Calculated properties

Q: What does DFT-PBEsol give for Zn_Al in trigonal ordered In0.5Al0.5P (No. 156) (25% Zn doping)?
A: The a-axis lattice constant is 3.971 Å, the unit-cell parameter c is 6.596 Å, the mean dopant-site bond length (CN = 4) is 2.372 Å and the per-atom volume change ΔV/V_0 is -0.909 %.

Task: estimate the DFT (r2SCAN) result for Sr substituting for K in K2CaC2O6 (R-3m) (12.5% Sr).
Answer: a-axis lattice constant 5.354 Å, unit-cell parameter c 18.19 Å, mean dopant-site bond length (CN = 9) 2.717 Å and per-atom volume change ΔV/V_0 -0.314 %

Task: estimate the PBE+D3(BJ) result for P substituting for S (site 1 of 4) in W3MoS8 (Pmm2) (1 in 16).
Answer: a-axis lattice constant 3.165 Å, unit-cell parameter b 11.93 Å, unit-cell parameter c 5.479 Å, mean dopant-site bond length (CN = 3) 2.415 Å and per-atom volume change ΔV/V_0 -0.945 %

Q: What does DFT-PBEsol give for Zn_Al in trigonal AlAsGaN (No. 156) (11.1% Zn doping)?
A: The a-axis lattice constant is 3.509 Å, the unit-cell parameter c is 6.016 Å, the mean dopant-site bond length (CN = 3) is 2.264 Å and the per-atom volume change ΔV/V_0 is -0.146 %.

Q: What does DFT-PBE give for Hf substituting for Ti in rock-salt TiN (Fm-3m) (1 in 16)?
A: The a-axis lattice constant is 4.272 Å, the mean dopant-site bond length (CN = 6) is 2.169 Å and the per-atom volume change ΔV/V_0 is 1.651 %.

Q: What does DFT-PBE give for Sn_Al in rhombohedral ordered InGa0.5Al0.5O3 (No. 146) (1/4 substitution)?
A: The a-axis lattice constant is 5.353 Å, the unit-cell parameter c is 14.10 Å, the mean dopant-site bond length (CN = 6) is 2.115 Å and the per-atom volume change ΔV/V_0 is 3.564 %.

Q: What does PBE+D3(BJ) give for monoclinic ordered WS1.25Se0.75 (No. 6)?
A: The a-axis lattice constant is 5.536 Å, the unit-cell parameter b is 3.198 Å and the unit-cell parameter c is 12.39 Å.

In experiments on LaCrO3 (R-3c), a = 5.53, c = 13.354 Å (diffraction).
Q: What does DFT-PBE give for rhombohedral perovskite lanthanum chromite?
A: The a-axis lattice constant is 5.558 Å and the unit-cell parameter c is 13.31 Å.

Task: estimate the DFT (r2SCAN) result for Bi substituting for Pb in rock-salt PbSe (Fm-3m) (1 in 16).
Answer: a-axis lattice constant 6.173 Å, mean dopant-site bond length (CN = 6) 3.020 Å and per-atom volume change ΔV/V_0 -0.255 %

As measured, FeN (F-43m) has a = 4.307 Å (diffraction).
Task: estimate the DFT-PBEsol result for zincblende iron mononitride (No. 216).
Answer: a-axis lattice constant 4.175 Å

Task: estimate the DFT-PBEsol result for orthorhombic ordered Ga0.2Al0.8N (No. 44).
Answer: a-axis lattice constant 3.113 Å, unit-cell parameter b 15.56 Å and unit-cell parameter c 4.398 Å

Q: What does DFT-PBE give for orthorhombic Co2NiSi6 (No. 71)?
A: The a-axis lattice constant is 3.794 Å, the unit-cell parameter b is 5.384 Å, the unit-cell parameter c is 11.40 Å, the density is 4.923 g/cc, the ⟨d_NN⟩ is 2.318 Å and the minimum atomic pair distance r_min is 2.313 Å.

As measured, CNaO2 (P21/c) has a = 3.479 Å (X-ray diffraction, on the paper's own axes).
Q: What does DFT (r2SCAN) give for natroxalate (CNaO2)?
A: The a-axis lattice constant is 3.419 Å, the unit-cell parameter b is 5.244 Å, the unit-cell parameter c is 10.32 Å, the density is 2.407 g/cc, the ⟨d_NN⟩ is 1.522 Å and the β angle of the conventional unit cell is 92.03 °.

Q: What does DFT-PBE give for P substituting for Sn (site 2 of 2) in Ge2Sn (P3m1) (1 in 8)?
A: The a-axis lattice constant is 4.268 Å, the unit-cell parameter c is 10.43 Å, the mean dopant-site bond length (CN = 4) is 2.484 Å and the per-atom volume change ΔV/V_0 is -1.834 %.

Task: estimate the PBE+D3(BJ) result for trigonal HfS7SeSn3 (No. 156).
Answer: a-axis lattice constant 3.670 Å and unit-cell parameter c 23.33 Å

Q: What does DFT-PBEsol give for Al_Si (next to 3 Ge and 1 Si) in rhombohedral ordered Si0.5Ge0.5 (No. 160) (+2.4% (0001) biaxial strain ({111} of the parent cubic lattice), 1 out of 16 replaced)?
A: The a-axis lattice constant is 8.044 Å, the unit-cell parameter c is 9.561 Å, the mean dopant-site bond length (CN = 4) is 2.478 Å and the per-atom volume change ΔV/V_0 is 0.251 %.

Q: What does DFT-PBEsol give for Au_Pt in orthorhombic Ir3Pt (No. 59) (12.5% Au doping)?
A: The a-axis lattice constant is 2.731 Å, the unit-cell parameter b is 3.849 Å, the unit-cell parameter c is 10.93 Å, the mean dopant-site bond length (CN = 12) is 2.758 Å and the per-atom volume change ΔV/V_0 is 0.372 %.

As measured, NiGe (Pnma) has a = 5.4, b = 3.45, c = 5.85 Å (powder, X-ray diffraction, on the paper's own axes).
Q: What does DFT-PBE give for orthorhombic NiGe (Pnma)?
A: The a-axis lattice constant is 5.395 Å, the unit-cell parameter b is 3.477 Å, the unit-cell parameter c is 5.840 Å, the density is 7.963 g/cc, the ⟨d_NN⟩ is 2.353 Å and the minimum atomic pair distance r_min is 2.353 Å.

Q: What does DFT-PBEsol give for Sb_Se in trigonal ordered Mg0.5Zn0.5S0.5Se0.5 (No. 156) (1/9 substitution)?
A: The a-axis lattice constant is 4.005 Å, the unit-cell parameter c is 6.576 Å, the mean dopant-site bond length (CN = 4) is 2.630 Å and the per-atom volume change ΔV/V_0 is 1.343 %.

Q: What does DFT (LDA) give for B_C (site 3 of 5) in trigonal ordered Sn0.2Si0.8C (No. 156) (1/20 substitution)?
A: The a-axis lattice constant is 3.166 Å, the unit-cell parameter c is 13.08 Å, the mean dopant-site bond length (CN = 4) is 1.951 Å and the per-atom volume change ΔV/V_0 is 0.985 %.

Task: estimate the DFT-PBEsol result for monoclinic Al3N6Sc2Y (No. 5).
Answer: a-axis lattice constant 5.402 Å, unit-cell parameter b 9.185 Å and unit-cell parameter c 5.387 Å

Task: estimate the DFT-PBEsol result for monoclinic ordered Al0.25In0.25Ga0.5P0.75As0.25 (No. 6).
Answer: a-axis lattice constant 6.873 Å, unit-cell parameter b 3.965 Å and unit-cell parameter c 6.884 Å

Measurements on Pb2Rh3Se2 (R-3m) find a = 5.724 Å (X-ray diffraction).
Q: What does DFT (r2SCAN) give for shandite-type Pb2Rh3Se2?
A: The a-axis lattice constant is 5.778 Å and the unit-cell parameter c is 14.61 Å.

In experiments on SiC (phase not stated), the density is 3.22 g/cm³ (whisker).
Task: estimate the DFT-PBEsol result for SiC (P3m1).
Answer: a-axis lattice constant 3.087 Å, unit-cell parameter c 7.841 Å, density 3.088 g/cc, ⟨d_NN⟩ 1.797 Å and minimum atomic pair distance r_min 1.604 Å

Q: What does DFT-PBE give for Bi_Sn in orthorhombic HfO4Sn (No. 65) (1-in-4 doping, with +1.6% equibiaxial strain parallel to (100), a {110} plane of the underlying tetragonal lattice)?
A: The a-axis lattice constant is 6.915 Å, the unit-cell parameter b is 7.008 Å, the unit-cell parameter c is 3.274 Å, the mean dopant-site bond length (CN = 6) is 2.237 Å and the per-atom volume change ΔV/V_0 is 1.559 %.

Q: What does DFT-PBE give for orthorhombic ordered Sn0.25Ge0.25Si0.5O2 (No. 35)?
A: The a-axis lattice constant is 6.205 Å, the unit-cell parameter b is 6.349 Å and the unit-cell parameter c is 5.808 Å.

In experiments on CoSi2 (Fm-3m), a = 5.356 Å (CaF2 structure, 298 K) and the density is 4.95 g/cm³ (cubic).
Q: What does DFT-PBE give for CaF2-type cobalt disilicide?
A: The a-axis lattice constant is 5.359 Å, the density is 4.967 g/cc, the ⟨d_NN⟩ is 2.321 Å and the minimum atomic pair distance r_min is 2.321 Å.

Measurements on Cu3Sn (phase not stated) find a density of 8.9 g/cm³ (298 K).
Q: What does DFT-PBE give for Cu3Sn (P63/mmc)?
A: The a-axis lattice constant is 5.597 Å, the unit-cell parameter c is 4.301 Å, the density is 8.804 g/cc, the ⟨d_NN⟩ is 2.645 Å and the minimum atomic pair distance r_min is 2.608 Å.

Task: estimate the DFT (r2SCAN) result for RhTaO4 (I41md).
Answer: a-axis lattice constant 6.687 Å, unit-cell parameter c 6.047 Å, density 8.546 g/cc, ⟨d_NN⟩ 1.971 Å and minimum atomic pair distance r_min 1.927 Å

Q: What does DFT (r2SCAN) give for Pd_Pt in tetragonal rubidium tetrachloroplatinate (No. 123) (1/4 substitution)?
A: The a-axis lattice constant is 7.201 Å, the unit-cell parameter c is 4.378 Å, the mean dopant-site bond length (CN = 4) is 2.321 Å and the per-atom volume change ΔV/V_0 is 0.140 %.

Q: What does DFT (r2SCAN) give for Ga substituting for Si (site 2 of 2) in LaSi2NbO8 (I-4m2) (1 in 8)?
A: The a-axis lattice constant is 6.866 Å, the unit-cell parameter c is 6.095 Å, the mean dopant-site bond length (CN = 4) is 1.862 Å and the per-atom volume change ΔV/V_0 is 0.963 %.

Task: estimate the DFT-PBEsol result for monoclinic HLi4P (No. 15).
Answer: a-axis lattice constant 7.511 Å, unit-cell parameter b 12.14 Å and unit-cell parameter c 5.310 Å